Calculated properties

Hg2BeTe3 [Cc]
functional: HSE06
calculated lowest direct bandgap: 1.10 eV

beta-gallium oxide hydroxide
functional: HSE06
calculated lowest direct bandgap: 5.30 eV
experiment: GaO(OH) (α, Pnma): optical gap 5.27 eV (direct allowed transition, sol-gel dip-coated film on quartz, UV-VIS absorption)

AcSiSe3 [P21/c]
functional: HSE06
calculated lowest direct bandgap: 3.42 eV

Cd2SnSiP4 [I-4]
functional: HSE06
calculated lowest direct bandgap: 1.98 eV

Na2AlSn(PO4)3 [Cc]
functional: PBE0
calculated lowest direct bandgap: 6.58 eV
calculated Eg^SOC: 6.58 eV
theoretical density: 3.42 g/cm^3
formation energy ΔEcp relative to the most competing phases: 18 meV per atom

calcite-type gallium orthoborate
functional: HSE06
calculated lowest direct bandgap: 6.26 eV

LuRhO3 perovskite
functional: HSE06
calculated lowest direct bandgap: 2.79 eV
experiment: band gap 2.2 eV (perovskite, approximate value)

WTeSe [P-3m1]
functional: HSE06
calculated lowest direct bandgap: 1.77 eV

LaAgZnAs2 [P3m1]
functional: HSE06
calculated lowest direct bandgap: 0.82 eV

YAgW2O8 [C2/m]
functional: HSE06
calculated lowest direct bandgap: 4.61 eV
calculated Eg^SOC: 4.54 eV
theoretical density: 7.49 g/cm^3
formation energy ΔEcp relative to the most competing phases: 3 meV per atom

LaYO2(O2) [Cm]
functional: HSE06
calculated lowest direct bandgap: 5.59 eV
calculated Eg^SOC: 5.51 eV

Sb2TeBr [R-3m]
functional: HSEsol
calculated lowest direct bandgap: 0.28 eV
calculated Eg^SOC: 0.00 eV
theoretical density: 5.67 g/cm^3
formation energy ΔEcp relative to the most competing phases: 33 meV per atom

ZrTe4 [P21/m]
functional: HSE06
calculated lowest direct bandgap: 0.70 eV

HgAuS [C2/m]
functional: r2SCAN
calculated lowest direct bandgap: 1.01 eV

TlFe2Cl6 [P-31m]
functional: HSE06
calculated lowest direct bandgap: 1.43 eV

pyrochlore Lu2V2O7 [Fd-3m]
functional: HSE06
calculated lowest direct bandgap: 2.47 eV

Sn2MoO5 [P21/c]
functional: HSE06
calculated lowest direct bandgap: 2.20 eV

Ca5Sb2Te2 [Cmce]
functional: HSE06
calculated lowest direct bandgap: 1.31 eV
calculated Eg^SOC: 1.13 eV

In4SnO8 [C2/m]
functional: HSE06
calculated lowest direct bandgap: 2.74 eV
theoretical density: 6.26 g/cm^3
formation energy ΔEcp relative to the most competing phases: 75 meV per atom

dolomite-type SrSn(BO3)2 [R-3]
functional: HSE06
calculated lowest direct bandgap: 6.29 eV

GdCuO2 [R-3m]
functional: r²SCAN+U
calculated lowest direct bandgap: 3.33 eV
calculated Eg^SOC: 3.26 eV

Ga2GeSe [I-42d]
functional: HSEsol
calculated lowest direct bandgap: 1.23 eV
theoretical density: 5.20 g/cm^3
formation energy ΔEcp relative to the most competing phases: 1 meV per atom

FeSbTe [P21/c]
functional: HSE06
calculated lowest direct bandgap: 1.06 eV

Al2CTe [I-42d]
functional: HSE06
calculated lowest direct bandgap: 1.37 eV
calculated Eg^SOC: 1.24 eV
theoretical density: 4.34 g/cm^3
formation energy ΔEcp relative to the most competing phases: 99 meV per atom

Gd3InO6 [R-3]
functional: HSE06
calculated lowest direct bandgap: 5.26 eV

Sr6YGa(BO3)6 [R-3]
functional: HSE06
calculated lowest direct bandgap: 6.60 eV
calculated Eg^SOC: 6.53 eV

Na2HgSnS4 [I-4]
functional: HSE06
calculated lowest direct bandgap: 2.63 eV
theoretical density: 3.77 g/cm^3
formation energy ΔEcp relative to the most competing phases: 0 meV per atom

AgCd2InS4 [Cm]
functional: HSE06
calculated lowest direct bandgap: 1.26 eV
calculated Eg^SOC: 1.25 eV
theoretical density: 4.74 g/cm^3
formation energy ΔEcp relative to the most competing phases: 24 meV per atom

beta-lanthanum scandium borate
functional: HSE06
calculated lowest direct bandgap: 6.50 eV
calculated Eg^SOC: 6.38 eV
theoretical density: 3.80 g/cm^3
formation energy ΔEcp relative to the most competing phases: -11 meV per atom
experiment: LaSc3(BO3)4 (monoclinic, C2/c): density 3.8 g/cm³ (single crystal, undoped)

Sr4V4O11 [Cmmm]
functional: HSE06
calculated lowest direct bandgap: 0.46 eV

CuNbO3 [C2/m]
functional: HSE06
calculated lowest direct bandgap: 2.28 eV
calculated Eg^SOC: 2.24 eV
experiment: smallest direct gap 2.09 eV (powder, diffuse reflectance), band gap 2.0 eV (monoclinic)

Ba2ZnN2 [I4/mmm]
functional: B3LYP
calculated lowest direct bandgap: 1.97 eV
calculated Eg^SOC: 1.81 eV
theoretical density: 5.21 g/cm^3
formation energy ΔEcp relative to the most competing phases: -87 meV per atom